Simulation summary

## Ba$_{3}$NiO$_{4}$ [R$\bar{3}$c, no. 167], Mn$_{Ni}$ defect, 1 in every 4 substituted
PBEsol+DMFT results
largest persistent d-electron local moment in the paramagnet: 4.688 μ_B
maximum short-time (τ = 0) d-shell moment: 4.721 μ_B

## Li$_{5}$ReN$_{4}$ [Pmmn, no. 59], Mo$_{Re}$ defect, 1 in every 4 substituted
r2SCAN results
unit-cell parameter a: 6.650 Å
b lattice parameter: 6.675 Å
lattice parameter c: 4.862 Å
mean dopant–neighbour distance over the 4 closest atoms: 1.860 Å
change in average atomic volume: 0.681 %

## Ta6Nb, (100) film, about 10 Å thick ({210} on the underlying cubic axes)
r2SCAN+D3(BJ)-ATM results
workfunction: 4.1 eV

## VFe$_{4}$Pt$_{5}$ [P4/mmm, no. 123]
r2SCAN results
calculated band gap: 0.0 eV

## Pt5Ni, (010) film, about 12 Å thick, with Ir for the outermost Pt
optB86b-vdW results
workfunction: 5.9 eV

## Y2Nb2C3 [P-1], neutral C vacancy (next to 3 Nb and 3 Y), 35-atom cell, from the pure elements
r2SCAN results
ΔE$_{f}$: 2.3 eV

## IrPd$_{3}$ [I4/mmm, no. 139], Pd$_{Ir}^{0}$ defect, 32-atom supercell, Ir-rich conditions
PBEsol results
ΔE$_{f}$: -0.8 eV

## Ga$_{4}$AlN$_{2}$P$_{3}$(11$\bar{2}$0) [R3m, no. 160], 3.6 Å thick film
PET-OMAD-S (machine-learned potential) results
surface formation energy: 0.5 J/m^2

## SrPdZnGa [R3m, no. 160], Hf$_{Sr}$ defect, 1 in every 8 substituted
r2SCAN results
unit-cell parameter a: 4.367 Å
lattice parameter c: 15.96 Å
mean dopant–neighbour distance over the 11 closest atoms: 3.099 Å
change in average atomic volume: -3.538 %

## Ti$_{4}$Zr$_{2}$C$_{5}$ [R$\bar{3}$m, no. 166], V$_{Ti}^{0}$ defect (site 1 of 2), 33-atom supercell
PBEsol results
DOS within ~0.4 eV of E$_{F}$: 0.436 states/eV per atom

## NaTaBr$_{6}$ [C2/m, no. 12], two-dimensional structure, thickness of 2 layers
rVV10 results
ionization energy: 7.0 eV

## Pb$_{8}$S$_{4}$Se$_{3}$Te [P$\bar{1}$, no. 2]
evGW@r2SCAN results
calculated largest eigenvalue gap in the neighborhood of the Fermi level: 0.715 eV
calculated ε(lowest unoccupied) − ε(highest occupied): 0.715 eV

## Ga2Se2S3 [Cm]
r2SCAN results
calculated band gap: 2.3 eV

## Ti$_{5}$CrC$_{2}$N$_{4}$ [P1, no. 1], V$_{C}^{0}$ defect (next to 2 Cr and 4 Ti), 24-atom supercell, referenced to the pure elements
r2SCAN results
ΔE$_{f}$: 1.0 eV

## HfPt2NiSi4 [Pm], Pd substituting for Pt (9-fold site), 1 in 8
PBEsol results
DOS within ~0.4 eV of E$_{F}$: 0.353 states/eV per atom

## NiAs-type CoSb [P63/mmc], (11-20) surface, 5.7 Å film
PBEsol results
surface formation energy: 1.6 J/m^2

## CoRh$_{3}$As$_{4}$P$_{4}$ [P1, no. 1]
HSE06 results
heat of formation: -0.7 eV per atom

## LiLuTe$_{2}$(11$\bar{2}$0) [P$\bar{3}$m1, no. 164], 8.4 Å thick film
TASK results
ionization energy: 5.6 eV

## TaZn [P4/nmm, no. 129]
mBEEF results
mean atomic volume: 16 Å3/atom

## wurtzite CdSe
LDA results
mean atomic volume: 27 Å3/atom
measured: volume 28.05 Å³/atom (diffraction)

## Ba3Ca4 [I4/mmm], (001) surface, 15.5 Å film
r2SCAN results
mean nearest-neighbour distance: 4.004 Å
slab thickness between the outermost nuclei: 13.32 Å
separation of the closest pair of atoms: 3.879 Å

## BaMgAu2Al2 [P-3m1]
PBEsol results
B$_{0}$: 65 GPa

## ordered Mg$_{0.2}$Cd$_{0.8}$Se(010) [Cm, no. 8], 8.6 Å thick film
HSE12s results
ionization energy: 6.5 eV

## Al$_{4}$N$_{2}$PAs(11$\bar{2}$0) [P3m1, no. 156], 5.3 Å thick film
HSE06 results
calculated band gap: 2.2 eV

## Cd$_{4}$Hg$_{3}$S$_{6}$Se [R3m, no. 160], V$_{Cd}^{0}$ defect (site 2 of 4), 42-atom supercell
HSE06 results
remark: doubtful: the moment doesn't fit the electron count, so bands are partly filled on this k-mesh
calculated largest eigenvalue gap in the neighborhood of the Fermi level: 0.728 eV
calculated ε(lowest unoccupied) − ε(highest occupied): 0.000 eV
M$_{tot}$ per cell: 1 μ_B
largest local spin magnetic moment μ$_{spin}$: 0.122 μ_B

## Sc5SbSe5 [C2/m], (100) surface, 5.8 Å film
HSE06 results
calculated direct gap E$_{g}$,dir: 0.523 eV

## IrCo [R-3m]
PBEsol+DMFT results
largest persistent d-electron local moment in the paramagnet: 0.792 μ_B
maximum short-time (τ = 0) d-shell moment: 1.642 μ_B
QP mass enhancement: 1.962

## Ra$_{2}$CaSeO$_{6}$ [Fm$\bar{3}$m, no. 225]
PET-MAD-S 1.6 (machine-learned potential) results
B$_{0}$: 111 GPa

## NiS$_{2}$ [Pnnm, no. 58]
r2SCAN+rVV10 results
DOS within ~0.2 eV of E$_{F}$: 0.753 states/eV per atom

## ScZrZn$_{2}$ [P4/mmm, no. 123], Zn$_{Zr}^{0}$ defect, 32-atom supercell, referenced to the pure elements
r2SCAN+SOC results
remark: doubtful: it includes the strain energy of another functional's geometry
ΔE$_{f}$: 0.7 eV

## Hf2Ti2SnS10 [C2/m], sheet, 1 layer
HSE12s results
ionization energy: 7.0 eV

## In$_{3}$Ga$_{3}$As$_{2}$Sb$_{4}$ [C222, no. 21]
HSE06 results
heat of formation: 0.0 eV per atom